Calculated properties

formula; symmetry; system; functional; remark; result; expt.
Ta4FeGa; P3m1; -; r2SCAN; -; K_0 191 GPa; -
beta-Gd2B4O9; -; -; r2SCAN; the magnetic order is undecided; "maximum magnetic moment on an individual atom 6.88 μ_B; magnetization 0.00 T; E(lowest non-FM order) − E(FM) -1 meV per magnetic atom"; -
Ta4C3; R3m; -; r2SCAN; -; ΔE_f -0.66 eV per atom; -
AgHg2GaTe4; I-42m; (101) surface; r²SCAN+rVV10; perhaps lowered by a distortion; surface energy 0.34 J m-2; -
BaCd(CO3)2; R-3; -; r2SCAN; -; calculated energy gap 4.18 eV; -
CuCd2InS4; I-42m; -; HSE06; -; "lattice thermal conductivity along the most conductive direction at 300 K from the Boltzmann transport equation with HSE06 8.34 W/mK; HSE06 gain in phonon thermal conductivity at 300 K on removing isotope scattering 0.97 %"; -
ScSI; Pmmn; -; r²SCAN+rVV10; -; ΔE_f -1.88 eV per atom; -
Y3Cu3Sb4; I-43d; -; PBEsol; -; ΔE_f -0.79 eV per atom; -
Ta3SiC; Cmcm; (131) surface; r2SCAN; -; surface energy 2.46 J m-2; -
Ba4Sn2Bi5; I4/mmm; -; r2SCAN; -; "width of the hyperbolic energy window 2.24 eV; C*_ab 10; CIE L* 83; redness (a*) 2; color coordinate b* 10; lowest plasma energy ħω_p over all polarisations 0.22 eV"; -
Mg3NiO4; Pm-3m; -; r²SCAN+U, quasi-harmonic to first order; -; "average linear thermal expansion coefficient at 300 K (r2SCAN+U) 10.4 ppm/K; mean α_L (r²SCAN+U, 300–1000 K) 12.49 ppm/K; mean Grüneisen coefficient at 300 K using Hubbard-corrected r2SCAN 1.58; r2SCAN+U thermal pressure coefficient at 300 K 5.33 MPa/K"; -
chalcopyrite copper gallium telluride; -; -; r2SCAN; -; "electron effective mass in the lightest direction 0.09 mₑ; maximum directional electron effective mass 0.09 mₑ; CB to CB+1 separation ΔE at the CBM k-point 0.81 eV; minimum energy separation to the next conduction band for states near the CBM 0.70 eV; splitting between the spin-up and spin-down conduction band minima 0.00 eV; lowest hole effective mass in any crystal direction 0.44 mₑ"; CuGaTe2 (I-42d): hole mass = 0.65 m_e (powder, doped, 300 K, density-of-states mass from measured Seebeck and Hall data)